Calculated properties

crystal & symmetry & case & expt. & functional & remark & E$_{vac}$ − E$_{F}$ [eV] \\
\hline
WC-type VN & P-6m2 & (11-20) surface, 5.4 Å film & VN (Fm-3m): work function = 2.75 eV (thermionic emission) & DFT (LDA) & - & 4.45 \\
(0001) hexagonal Ni$_{3}$Sn surface & P6$_{3}$/mmc & film 4.2 angstroms in thickness & - & DFT-PBEsol & - & 4.74 \\
HfTiGe2 & Amm2 & (010) surface, 5.7 Å film & - & DFT (LDA) & - & 4.07 \\
(11$\bar{2}$0) trigonal PdInSn surface & P3m1 & film 6.8 angstroms in thickness & - & DFT-PBE & - & 4.19 \\
Ag2In3 & P-3m1 & (10-10) surface, 12.2 Å film & - & AM05 & - & 4.12 \\
(001) C54-titanium disilicide surface & - & film 4.3 angstroms in thickness & TiSi2 (Fddd): work function = 4 eV & PBE+rVV10L & - & 4.02 \\
(110) orthorhombic PdNiSi$_{2}$ surface & Pmm2 & film 9.1 angstroms in thickness & - & DFT-r2SCAN & - & 4.78 \\
O1-cobalt dioxide & - & isolated sheet, N = 3 layers & - & PBE+D3(BJ) & - & 7.64 \\
TiVSi4 & Amm2 & (010) surface, 6.9 Å film & - & rVV10 & - & 4.67 \\
(11$\bar{2}$0) trigonal TaNbCN surface & P3m1 & film 6.0 angstroms in thickness & - & DFT-PBE & - & 4.18 \\
(11$\bar{2}$0) hexagonal Co$_{3}$Si$_{2}$ surface & P$\bar{6}$m2 & film 5.6 angstroms in thickness & - & r2SCAN+rVV10 & doubtful & 5.08 \\
(0001) hcp ruthenium metal surface & P6$_{3}$/mmc & film 10.6 angstroms in thickness & work function = 5.4 eV ((0001) face) & DFT-PBE & - & 4.94 \\
(10$\bar{1}$0) NiAs-type chromium antimonide surface & P6$_{3}$/mmc & film 13.9 angstroms in thickness & - & DFT-PBE & - & 4.80 \\
(010) orthorhombic BaScGeSi surface & Amm2 & film 6.4 angstroms in thickness & - & DFT-PBE & - & 3.08 \\
MoReS$_{4}$ & - & isolated sheet & - & DFT-PBE & - & 4.50 \\
PtCu4 & R-3m & (10-11) surface, 9.1 Å film & - & DFT-r2SCAN & - & 4.75 \\
LaSe (lanthanum monoselenide) & - & (110)-oriented slab, thickness ≈ 8 Å, Y substituted for the outermost La & - & DFT-PBEsol & - & 3.04 \\
AuSn2 & Pbca & (100) surface, 7.1 Å film & - & DFT-r2SCAN & - & 4.14 \\
(001) MoPt2-type VNi$_{2}$ surface & - & film 11.3 angstroms in thickness & - & DFT-PBEsol & - & 5.02 \\
(001) delta-titanium mononitride surface & - & film 6.3 angstroms in thickness & TiN (Fm-3m): work function = 3.75 eV & DFT-PBE & - & 2.84 \\
orthorhombic ScGe (scandium monogermanide) & Cmcm & (010) surface plane, film 10.0 angstroms in thickness & - & DFT-PBEsol & - & 2.85 \\
(110) half-Heusler YAuSn surface & - & film 9.4 angstroms in thickness & - & DFT-r2SCAN & - & 3.81 \\
(001) FeSi-type chromium monosilicide surface & - & film 6.8 angstroms in thickness & CrSi (P213): work function = 3.47 eV (298 K) & DFT-r2SCAN & doubtful & 4.41 \\
FeCu & P4/mmm & (110) surface, 7.0 Å film & - & RPBE & - & 4.31 \\
(010) monoclinic CaZrCo$_{4}$Si$_{4}$ surface & C2/m & film 3.8 angstroms in thickness & - & DFT-PBE & - & 4.24 \\
(010) orthorhombic LiNb$_{2}$O$_{5}$ surface & Pmmn & film 6.1 angstroms in thickness & - & DFT-PBE & - & 3.08 \\
(0001) trigonal tellurium surface & P3$_{2}$21 & film 15.9 angstroms in thickness & Te (A8, P3121): work function = 4.76 eV (photoelectric) & r2SCAN+rVV10 & - & 4.52 \\
cubic PdSe$_{2}$ (palladium diselenide) & Pa$\bar{3}$ & (010) surface plane, film 6.3 angstroms in thickness & PdSe2 (puckered pentagonal layered, Pbca): work function = 4.88 eV (film, 20 layers, Kelvin probe force microscopy) & DFT-PBE & - & 4.99 \\
(001) B31 rhodium germanide surface & - & film 6.5 angstroms in thickness & - & DFT-PBE & - & 4.64 \\
(110) tetragonal Ti$_{2}$CN surface & P4/mmm & film 8.5 angstroms in thickness & - & PW91 & - & 3.39 \\
PtPdSn8 & C222 & (100) surface, 9.8 Å film & - & DFT-PBE & - & 4.25 \\
NbOSe & P63mc & sheet, 1 layer & - & PBE+D3(BJ) & doubtful & 5.25 \\